First-principles data

## CuAu-ordered Ga2SbAs (P-4m2), on the lattice of Al2SbAs
DFT-PBEsol results
mean nearest-neighbor separation: 2.538 Å
average of the 4 shortest interatomic distances from the Ga site: 2.567 Å

## HfGeSi2O8 (P1)
DFT-PBE results
reciprocal of the direction-averaged inverse hole effective mass: 3.454 mₑ
energy per atom referenced to the C222 atomic arrangement: -95.34 meV atom⁻¹

## In4As3Sb (Pmm2)
PET-OMat-S (machine-learned potential) results
volume: 31.3 Å³ per atom

## SnZn2PAs (P4mm)
DFT-PBE results
volume: 23.1 Å³ per atom

## In3GaPAs3 (Pmm2)
DFT (r2SCAN) results
volume: 26.3 Å³ per atom

## β′-AgZn
DFT (LDA) results
volume: 14.6 Å³ per atom
expt.: volume 15.72 Å³/atom (diffraction)

## MoSeTe (P-6m2), biaxially strained by -1.5% in the (0001) plane
r2SCAN+D3(BJ) results
unit-cell edge length a: 3.362 Å
c lattice constant: 13.66 Å
D_calc: 7.511 g/cm3
mean nearest-neighbor separation: 2.614 Å
minimum distance from Te to its nearest neighbors: 2.690 Å
longest center-to-vertex distance in the Te coordination polyhedron: 2.690 Å

## TiTa (Cmmm)
DFT-PBE results
electronic density of states at the Fermi level N(E_F): 1.866 states/eV per atom
Fermi-surface average of v_F: 3.408 10⁵ m/s

## Zn2As2O7 (zinc pyroarsenate) (C2/m), with the lattice vectors of Cd2As2O7
PBE0@PBE results
computed band gap: 3.76 eV

## InAlN2 (P3m1), biaxially strained by -1% in the (0001) plane
PBEsol+D3 results
computed band gap: 0.29 eV
expt.: Al0.5In0.5N (alloy, wurtzite, P63mc): optical gap 2.56 eV (film, sputtered on sapphire, degenerate n-type 10^20-10^21 cm-3, Burstein-Moss shifted)

## InNbC2 (P63mc)
DFT-PBEsol results
reciprocal of the direction-averaged inverse hole effective mass: 0.757 mₑ

## Zr6AlSiC4 (P-6m2)
DFT-PBE results
N(E) within ~0.4 eV of E_F: 0.290 states/eV per atom